DFT results

With DFT-HSE06, we obtain for Ga2Cu2TiMg (No. 164) an electronic DOS in a window of about ±0.2 eV centered on the Fermi energy of 0.247 states/eV per atom.

Calculations on In2Al3As3Bi2 (No. 160) (on the lattice of In2Al3As3Sb2) with optB88-vdW yield a calculated bandgap of 0.00 eV.

With DFT-r2SCAN, we obtain for CoHf2 (No. 140) a volume of 17.8 Å3/atom.

Calculations on half-Heusler yttrium platinum antimonide (-0.75% uniaxial strain along [111]) with DFT-PBEsol yield an E_strain of 0.686 meV per atom and a tension-positive uniaxial stress of -1.074 GPa.

With PET-OMat-S (machine-learned potential), we obtain for AlIn2As2Sb (No. 44) a lowest Γ-point phonon frequency excluding acoustic modes (imaginary reported as negative) of 47.30 cm^-1, a mean κ_lat (T = 300 K) of 12.26 W/(m K) and an average lattice thermal conductivity of the isotopically pure crystal at 300 K of 12.30 W/(m K).

With DFT-r2SCAN, we obtain for TlMgLiO3 (No. 44) a calculated direct band gap of 1.845 eV.

With r2SCAN+rVV10, we obtain for GaAl2Pt9 (No. 164) an electronic DOS in a window of about ±0.4 eV centered on the Fermi energy of 0.572 states/eV per atom.

Calculations on AlCa2GeP (No. 11) with DFT-r2SCAN (remark: without LO-TO splitting) yield a highest optical phonon frequency at Γ of 378 cm^-1.

Calculations on Ca2P (No. 166) with r2SCAN+D3(BJ) yield an electronic DOS in a window of about ±0.4 eV centered on the Fermi energy of 0.470 states/eV per atom and a maximum phonon frequency at Γ (simulation cell) of 296.8 cm^-1.

With CHGNet 0.3.0 (machine-learned potential), we obtain for MnCr2 (No. 63) (+0.8% biaxial strain in the (010) plane) a lowest Γ-point phonon frequency excluding acoustic modes (imaginary reported as negative) of 39.99 cm^-1.

Calculations on NiCoZr2 (No. 11) (-1% biaxial strain in the (001) plane) with DFT-r2SCAN (remark: without LO-TO splitting) yield a highest optical phonon frequency at Γ of 223 cm^-1.

Calculations on indium tantalate (No. 65) with DFT-HSE06 yield a calculated direct band gap of 4.104 eV.

Calculations on Ni2Pt7 (No. 162) with DFT-PBEsol yield a ΔHf of -0.03 eV atom⁻¹.

Calculations on ZnScRbBr6 (No. 149) with DFT-r2SCAN yield a static dielectric constant κ of 8.2.

With PET-OMat-S (machine-learned potential), we obtain for MgHgGe2As4 (I-4) a ΔHf of -0.11 eV atom⁻¹.

Calculations on CuCdPt2 (No. 123) with r2SCAN+D3(BJ)-ATM+SOC yield a ΔHf of -0.24 eV atom⁻¹.

Calculations on Ru3NbTaW (No. 99) with DFT-PBEsol yield a lowest Γ-point phonon frequency excluding acoustic modes (imaginary reported as negative) of 62.07 cm^-1.

With DD-RSH-CAM, we obtain for Hf2PtS5Se (P3m1) (+2% uniaxial strain along [1-100]) a calculated direct band gap of 2.105 eV.

With MACE-MPA-0 (machine-learned potential), we obtain for Al3MnTiHf2 (No. 183) (+2% uniaxial strain along [11-20]) an E_strain of 3.190 meV per atom and a tension-positive uniaxial stress of 2.959 GPa.

Calculations on ordered In0.6Al0.4N (No. 119) with DFT-r2SCAN yield a volume of 13.3 Å3/atom.

Calculations on barium telluride (No. 194) with DFT-HSE06 yield a calculated bandgap of 2.05 eV.

Calculations on InLa7 (No. 225) (+4.5% uniaxial strain along [110]) with DFT (LDA) yield an electronic DOS in a window of about ±0.2 eV centered on the Fermi energy of 1.306 states/eV per atom.

Calculations on HfZrIn (I4mm) with r2SCAN+SOC yield a volume of 22.3 Å3/atom.

With DFT-PBEsol, we obtain for TiP-type zirconium monoarsenide (No. 194) an intrinsic resistivity at 300 K of 30.9 μΩ·cm. As measured, it has a resistivity of 393 μΩ cm (powder, 300 K, four-lead).